DFT results

In the lab, RbCl (Fm-3m) shows a = 6.55 Å. According to BLYP, rock-salt RbCl (Fm-3m) has a length of lattice vector a of 6.810 Å.

As measured, OsSb2 (Pnnm) has a = 5.938, b = 6.696, c = 3.204 Å (298 K, diffraction, on the paper's own axes). According to r2SCAN, osmium diantimonide (Pnnm) has a length of lattice vector a of 5.965 Å and a length of lattice vector b of 6.722 Å.

Experiment gives CsTmZnTe3 (Cmcm) a = 4.347, b = 16.712, c = 11.516 Å (153 K, diffraction, on the paper's own axes). At the r²SCAN+D4 level, CsTmZnTe3 (Cmcm) shows a length of lattice vector a of 4.358 Å, a length of lattice vector b of 16.933 Å and a unit-cell edge length c of 11.542 Å.

At the PBE level, Li3BO3 (P21/c) shows a length of lattice vector a of 3.298 Å, a length of lattice vector b of 9.216 Å, a unit-cell edge length c of 8.379 Å and a β of 101.48 °.